Zn6Sb3BrCl2 [P31m, No. 157] by PBE+D4 => near-Fermi-level density of states (DOS, window half-width ≈ 0.4 eV) 0.165 states/eV per atom
BeY3PS4 [P-43m, No. 215], (001)-plane biaxial strain: -4.5% by GW (G₀W₀@PBE) => calculated direct band gap 2.329 eV
chalcopyrite BeSiN2, -1.2% axial strain in the [001] direction by PBE => ε(0) 8.6
Ba2N [R-3m, No. 166] by LDA => near-Fermi-level density of states (DOS, window half-width ≈ 0.2 eV) 0.667 states/eV per atom, average vF 2.766 10⁵ m/s
SnSi7Ge8 [Cm] by MACE-MPA-0 (machine-learned potential) => G_VRH 37.35 GPa, Young's modulus E in the Hill approximation 95.27 GPa, Poisson's ratio from the Hill-averaged bulk and shear moduli 0.275, theoretical Vickers hardness (Hv, empirical model) 5.640 GPa, polycrystalline longitudinal sound velocity 5.397 km/s, polycrystalline transverse sound velocity 3.005 km/s
BaCaTi2O6 [Fm-3m, No. 225], (111)-plane biaxial strain: +1.5% by optB88-vdW (remark: doubtful: the result may have an error that comes from the set-up or the analysis) => me* 0.58 m_e
Sr2CuCl4I2 [I4/mmm], at 1.5 GPa by r²SCAN => near-Fermi-level density of states (DOS, window half-width ≈ 0.2 eV) 0.290 states/eV per atom
SrY2CoO5 [Immm, No. 71], ferromagnetic (110) planes stacked antiferromagnetically by r²SCAN (remark: doubtful: it includes the strain energy of another functional's geometry) => total energy with respect to the ferromagnetically initialised solution -150.4 meV per Co atom
ScIn2GaO6 [R3], +2.4% biaxial strain in the (0001) plane by PBE0 => calculated electronic band gap 4.20 eV
Ba2HfTe4 [I4/mmm, No. 139] by r²SCAN (remark: doubtful: it includes the strain energy of another functional's geometry) => ΔHf -1.53 eV/atom
Ge3SnO8 [C2/m, No. 12] by WC => calculated direct band gap 1.040 eV
In2NiAg [F-43m, No. 216] by PBE => lowest zone-center optical phonon frequency (negative if imaginary) 52.77 cm-1
Ge2TeSe [Pmc21], -2.4% uniaxial strain along [100] by vdW-DF-C09 => calculated direct band gap 0.615 eV
Mn2As [P4/nmm, No. 129], uniaxial strain ∥ [110]: +2.4%, transverse dimensions constant by PBEsol => net spin moment 1.65 μ_B/atom
KAu3S2 [C2/m, No. 12] by PBE => a 19.24 angstrom, b 4.474 angstrom, c lattice constant 8.711 angstrom, calculated density 6.795 g/cm³, average nearest-neighbor distance 2.501 angstrom, ∠(a, c) of the conventional cell 115.2 degrees
C15 ZrZn2, -3% axial strain in the [001] direction by PBEsol => near-Fermi-level density of states (DOS, window half-width ≈ 0.2 eV) 1.199 states/eV per atom, E_strained − E_unstrained 8.078 meV per atom
Sr2ZrTiO6 [P4/mmm] by PBE => calculated direct band gap 2.532 eV
Rb4AgInH8 [Cmmm, No. 65] by WC => mean atomic volume 22.0 Å³/atom
Sn2SbCl [P-6m2, No. 187] by LDA => G_VRH 13.73 GPa, Young's modulus E in the Hill approximation 37.39 GPa, C11 60.28 GPa, C12 36.05 GPa, C13 40.80 GPa, C33 49.47 GPa
BN, sheet by HSE06@PBE => calculated electronic band gap 5.62 eV
NbMoCN [P3m1, No. 156] by rSCAN => mean atomic volume 10.8 Å³/atom
2H-SnS2 [P-3m1] by PBE+D3(BJ) (remark: without LO-TO splitting) => ω_max(Γ) 335 cm-1; vs observed: highest zone-centre phonon 339 cm⁻¹ (single crystal, room-temperature far-infrared reflectivity)
Bi4O3S3 [P2/m] by r²SCAN => calculated direct band gap 0.833 eV
InAsAl2P4 [P3m1, No. 156] by PET-MAD-S 1.6 (machine-learned potential) => ΔHf -0.30 eV/atom